Simulation summary

ScTiO$_3$ in No. 161 / DFT (r2SCAN) / largest atomic moment 0.61 μB / magnetisation 0.21 T / size of the spin polarisation at Fermi level 100 % / lead of parallel spins over the best other order 12 meV per magnetic atom
Fe$_5$Ti$_3$O$_{12}$ in No. 1, transition: Curie / r²SCAN+U fit to orders / mean-field Curie temperature by the fit to orders 489 K
K$_2$HgO$_2$ in No. 139 / r²SCAN+rVV10 / formation energy -1.2 eV per atom
PbF3 in R-3m / DFT (r2SCAN) / formation energy -2.3 eV per atom
LiFe2F5 in Fddd / r²SCAN+U / calculated band gap 2.9 eV
Ag$_3$Au$_2$In$_5$Se$_{10}$ in No. 1 / r²SCAN+rVV10 / density 6.32 g/cm³ / cohesive energy 3.31 eV/atom
ZnBeSi$_2$O$_6$ in No. 5 / DFT (r2SCAN) / density 3.08 g/cm³ / energy above competing phases 30 meV/atom / cohesive energy 5.89 eV/atom
ScNiP in No. 189 / DFT (r2SCAN) / net magnetic moment 0.0 μB per atom
CsRbNi$_2$I$_6$ in No. 194, transition: Néel / r²SCAN linear response, mean field / mean-field Néel temperature by linear response 423 K
Ti$_6$ZnSn in No. 187 / DFT (r2SCAN) / largest atomic moment 0.39 μB / magnetisation 0.01 T / size of the spin polarisation at Fermi level 4 %
CsCuF$_4$ in No. 140 / hybrid DFT (HSE06) / volume 21 Å³ per atom
manganese carbodiimide in No. 43 / hybrid DFT (HSE06) / calculated band gap 3.9 eV [experimental value: MnCN2 (R-3m): band gap = 3.4 eV (powder, 295 K, N K-edge X-ray emission and absorption)]
BaSm2CoO5 in Immm / r²SCAN+U / density 7.31 g/cm³ / energy above competing phases -30 meV/atom
ScCuGe in R3m / DFT (r2SCAN) / calculated band gap 0.0 eV
Na2ThS3 in C2/m / DD-r²SCANH with spin-orbit coupling / calculated band gap 4.6 eV
As$_3$PO$_2$S$_4$ in No. 11 / r²SCAN+D4 / net magnetic moment 0.0 μB per atom
Cs$_2$CaMgF$_6$ in No. 225 / DFT (PBE) / net magnetic moment 0.0 μB per atom
Mn$_7$TaO$_{12}$ in No. 204 / DFT (r2SCAN) / density 6.31 g/cm³ / energy above competing phases 304 meV/atom / cohesive energy 5.19 eV/atom / states at Fermi level 0.14 per eV per atom
SbBr2F in Cm / r²SCAN+D4 / net magnetic moment 0.0 μB per atom
double perovskite Pb$_2$MgTeO$_6$ in No. 148 / DFT (r2SCAN) / volume 13 Å³ per atom [experimental value: Pb2MgTeO6 (Fm-3m): volume = 12.79 Å³/atom (diffraction)]
Li$_2$MgBeH$_6$ in No. 11 / DFT (r2SCAN) / net magnetic moment 0.0 μB per atom
LiCu$_4$FeO$_8$ in No. 12 / DFT (r2SCAN) / volume 10 Å³ per atom
Ra$_2$ScUO$_6$ in No. 225 / DFT (r2SCAN) / density 8.70 g/cm³ / cohesive energy 6.47 eV/atom
NiCoAl2O6 in R3 / r²SCAN+U / largest atomic moment 1.63 μB / magnetisation 0.40 T / lead of parallel spins over the best other order 1.7 meV per magnetic atom
lithium metaborate in No. 4 / DFT (r2SCAN) / formation energy -2.5 eV per atom [experimental value: LiBO2 (P21/c): formation enthalpy = -1032.2 kJ/mol (298.15 K)]
ZnNi$_2$Co$_2$O$_5$ in No. 166 / r²SCAN+U / net magnetic moment 0.0 μB per atom
LiCrS$_2$ in No. 227 / DFT (r2SCAN) / density 3.24 g/cm³ / energy above competing phases 14 meV/atom / cohesive energy 4.03 eV/atom [experimental value: LiCrS2 (ordered NiAs type, P-3m1): density = 3.26 g/cm³ (X-ray density, X-ray diffraction)]
TbFe2H2 in No. 82 / DFT (PBE) (remark: 4f moments left out) / largest atomic moment 1.63 μB / magnetisation 0.70 T / size of the spin polarisation at Fermi level 53 % / lead of parallel spins over the best other order 91 meV per magnetic atom
antifluorite copper(I) sulfide / r²SCAN+rVV10 / formation energy -0.1 eV per atom [experimental value: Cu2S (chalcocite, P21/c): formation enthalpy = -79.5 kJ/mol (298.15 K)]
CoMnSi$_2$N$_4$ in No. 4 / DFT (r2SCAN) / formation energy -0.9 eV per atom
Cs$_2$Co$_3$S$_4$ in No. 72 / DFT (r2SCAN) / net magnetic moment 0.0 μB per atom
BaSmPt in No. 129 / DFT (r2SCAN) (remark: 4f moments left out; the magnetic order is undecided) / largest atomic moment 0.03 μB / magnetisation 0.02 T / size of the spin polarisation at Fermi level 3 %